| compound | space group | case | experiment | functional | result |
|---|---|---|---|---|---|
| Na2CoSnO4 | C2/m, no. 12 | - | - | DFT-PBE | a 10.99 Å; b lattice parameter 3.146 Å; lattice constant c 5.541 Å; ρ 5.062 g/cm³; mean NN distance 2.188 Å; angle β between the conventional lattice vectors a and c 99.84 degrees |
| α-Si3N4 | - | - | a = 7.748, c = 5.618 Å (α, 298 K) | DFT-PBEsol | a 7.795 Å; lattice constant c 5.650 Å |
| NbCu | P6_3/mmc, no. 194 | - | - | DFT-PBEsol | a 3.975 Å; lattice constant c 4.661 Å; ρ 8.149 g/cm³; mean NN distance 2.452 Å; shortest interatomic distance d_min 2.330 Å |
| B1 VC | - | Zr-for-vanadium substitution (Zr_V), substituted fraction x = 1/16 | - | DFT-r2SCAN | a 4.190 Å; doped-site bond distance d_avg, averaged over the 6 nearest neighbours 2.184 Å; relative change in mean atomic volume 3.023 % |
| RhAl | - | slab model of the (110) surface, approximately 8 Å thick | - | DFT-PBE | a 3.010 Å; b lattice parameter 4.256 Å; mean NN distance 2.556 Å; height difference Δz between the highest and lowest atoms 6.450 Å |
| Au | Im-3m, no. 229 | - | Au (Fm-3m): density 19.3 g/cm³ (pure) | DFT-PBE | a 3.298 Å; ρ 18.23 g/cm³; mean NN distance 2.857 Å; shortest interatomic distance d_min 2.857 Å |
| NaS2 | I-42d, no. 122 | - | a = 9.597, c = 11.789 Å (diffraction), density 2.08 g/cm³ | DFT-PBE | a 9.687 Å; lattice constant c 11.94 Å; ρ 2.066 g/cm³; mean NN distance 2.349 Å; shortest interatomic distance d_min 2.076 Å |
| In3NP2 | Pm | - | - | DFT-r2SCAN | a 6.854 Å; b lattice parameter 3.959 Å; lattice constant c 9.676 Å; ρ 5.318 g/cm³; mean NN distance 2.328 Å; angle β between the conventional lattice vectors a and c 90.79 degrees |
| ZrTiSi4 | F222, no. 22 | - | - | DFT-PBE | a 4.966 Å; b lattice parameter 8.491 Å; lattice constant c 8.808 Å; ρ 4.497 g/cm³; mean NN distance 2.608 Å; shortest interatomic distance d_min 2.589 Å |
| NiAl6 | R-3m | - | - | DFT-PBEsol | a 2.815 Å; lattice constant c 46.03 Å; ρ 3.478 g/cm³; mean NN distance 2.659 Å; shortest interatomic distance d_min 2.450 Å |
| Si | I4_1/amd, no. 141 | +1% biaxial strain in the (001) plane | - | DFT-PBE | a 3.906 Å; lattice constant c 5.440 Å |
| Co3PtGeSi3 | R3 | Ga substituting for Co, 8.33% Ga | - | DFT-PBE | a 6.525 Å; lattice constant c 8.200 Å; doped-site bond distance d_avg, averaged over the 13 nearest neighbours 2.711 Å; relative change in mean atomic volume 2.615 % |